V2B3 (#63) (+2% (001) biaxial strain, out-of-plane dimension fixed) was studied in MACE-MPA-0 (machine-learned potential) (remark: without LO-TO splitting), where its top optical phonon equals 882 cm-1. Within r2SCAN meta-GGA, A-lanthanum sesquioxide (sheared by +1.8% between the [1-100] and [0001] axes) (remark: without LO-TO splitting) is found to have a top optical phonon of 442 cm-1. Measurements on unstrained La2O3 (P-3m1) find a highest zone-centre phonon of 408 cm⁻¹ (single crystal, Raman spectroscopy). ordered Sc0.5In0.5N (#160) ((0001)-plane biaxial strain: -1.5%) was studied in DFT (PBEsol) (remark: without LO-TO splitting), where its top optical phonon equals 597 cm-1. TaWMo2S8 (#156) ((0001)-plane biaxial strain: +1.5%) was studied in rVV10 (remark: without LO-TO splitting), where its top optical phonon equals 426 cm-1.